{"compound": "HoPO4 (holmium(III) phosphate)", "space_group": "I41/amd", "method": "HSE06, Reuss's bound, as under hydrostatic pressure", "bulk modulus [GPa]": 146, "measured": "bulk modulus 152 GPa (zircon, single crystal, 300 K, high-pressure single-crystal XRD)"}
{"compound": "minium (trilead tetraoxide)", "method": "RPBE", "volume [Å³ per atom]": 21, "measured": "volume 18.20 Å³/atom (293 K, diffraction)"}
{"compound": "YCl3", "space_group": "C2/m", "method": "r²SCANh", "lattice constant a [Å]": 6.932, "lattice constant b [Å]": 11.966, "lattice constant c [Å]": 6.587, "cell angle β [degrees]": 109.86, "measured": "a = 6.92, b = 11.94, c = 6.44 Å (diffraction, on the paper's own axes)"}
{"compound": "LuN (lutetium(III) nitride)", "space_group": "Fm-3m", "method": "DFT-PBEsol", "theoretical band gap [eV]": 0.0, "measured": "band gap 1.6 eV (rock-salt)"}
{"compound": "Nd4InSbS9", "space_group": "P43212", "method": "HSE06+D3", "remark": "4f levels left out", "theoretical band gap [eV]": 3.0, "measured": "Nd4InSbS9 (tetragonal): band gap 2.12 eV"}
{"compound": "olivine lithium manganese(II) phosphate", "method": "HSEsol", "formation energy [eV per atom]": -2.5}
{"compound": "α-dirhodium trioxide", "method": "r²SCAN+rVV10", "cohesive energy [eV per atom]": 4.97}
{"compound": "C15 CaAl2", "space_group": "Fd-3m", "method": "DFT-PBE", "lattice constant a [Å]": 8.005, "measured": "a = 8.02 Å (C15 Laves)"}
{"compound": "MoI2 (molybdenum(II) iodide)", "space_group": "Cmce", "method": "r²SCAN+D4", "formation energy [eV per atom]": -0.4, "measured": "formation enthalpy -105 kJ/mol"}
{"compound": "LiBO2", "space_group": "P21/c", "method": "MS2", "lattice constant a [Å]": 5.778, "lattice constant b [Å]": 4.344, "lattice constant c [Å]": 6.443, "cell angle β [degrees]": 114.00, "measured": "a = 5.853, b = 4.346 Å (monoclinic, infinite BO2 chains, single crystal, P2_1/c setting, single-crystal XRD, on the paper's own axes)"}
{"compound": "lithium magnesium vanadium oxide (LiMgVO4)", "space_group": "Cmcm", "method": "BLYP", "static dielectric constant": 10, "measured": "static permittivity 9.1 (microwave dielectric measurement)"}
{"compound": "Rb5Li6B11O22", "space_group": "C2", "method": "rVV10", "formation energy [eV per atom]": -2.5}
{"compound": "cubic nickelous oxide", "method": "PET-OMat, harmonic, on a structure that the potential relaxed and DFT didn't", "TO phonon at Γ [cm⁻¹]": 329, "measured": "zone-centre TO phonon 401 cm⁻¹ (298 K, infrared absorption)"}
{"compound": "AuI", "space_group": "P42/ncm", "method": "RPBE", "remark": "it relaxed far from the starting structure", "lattice constant a [Å]": 5.693, "lattice constant c [Å]": 14.265, "measured": "a = 4.35, c = 13.73 Å (tetragonal, powder)"}
{"compound": "aragonite-type barium carbonate", "method": "DFT-PBE", "volume [Å³ per atom]": 16, "measured": "volume 15.19 Å³/atom (diffraction)"}
{"compound": "EuF2 (europous fluoride)", "space_group": "Fm-3m", "method": "DFT (LDA)", "TO phonon at Γ [cm⁻¹]": 196, "measured": "zone-centre TO phonon 194 cm⁻¹ (fluorite, infrared-active F1u mode)"}
{"compound": "Pd2Al intermetallic", "space_group": "Pnma", "method": "DFT-HSE06", "volume [Å³ per atom]": 14}
{"compound": "CoP2 (cobalt diphosphide)", "space_group": "P21/c", "method": "AM05", "lattice constant a [Å]": 5.460, "lattice constant b [Å]": 5.473, "lattice constant c [Å]": 5.543, "cell angle β [degrees]": 114.65, "measured": "a = 5.55, b = 5.54, c = 5.61 Å (powder, on the paper's own axes)"}
{"compound": "InNbO4", "space_group": "P2/c", "method": "B3LYP", "elastic constant C33 [GPa]": 294, "elastic constant C44 [GPa]": 72.2, "elastic constant C66 [GPa]": 48.8}
{"compound": "CaFeSi2O6", "space_group": "C2/c", "method": "HSEsol", "isotropic shear modulus [GPa]": 54.6, "isotropic Young's modulus [GPa]": 142, "isotropic Poisson's ratio": 0.301, "elastic constant C11 [GPa]": 217, "elastic constant C12 [GPa]": 90.4, "elastic constant C13 [GPa]": 70.2, "measured": "shear modulus 61 GPa (hedenbergite)"}
{"compound": "monoclinic NiP2", "space_group": "C2/c", "system": "on the r2SCAN structure", "method": "DD-RSH-CAM", "theoretical band gap [eV]": 0.9, "measured": "optical gap 0.73 eV (298 K)"}
{"compound": "TaCl3 (tantalum(III) chloride)", "space_group": "C2/m", "method": "HSE06+D3", "formation energy [eV per atom]": -1.4, "measured": "TaCl3 (phase not stated): formation enthalpy -130.5 kcal/mol (298 K)"}
{"compound": "PrAs (praseodymium monoarsenide)", "space_group": "Fm-3m", "method": "revPBE", "formation energy [eV per atom]": -1.5, "measured": "formation enthalpy -73.4 kcal/mol (NaCl structure)"}
{"compound": "AlOCl (aluminum chloride oxide)", "space_group": "Pmmn", "method": "MACE-MPA-0 (a learned potential that was trained on PBE), at its own relaxed structure and not DFT's", "volume [Å³ per atom]": 17, "measured": "volume 16.71 Å³/atom (diffraction)"}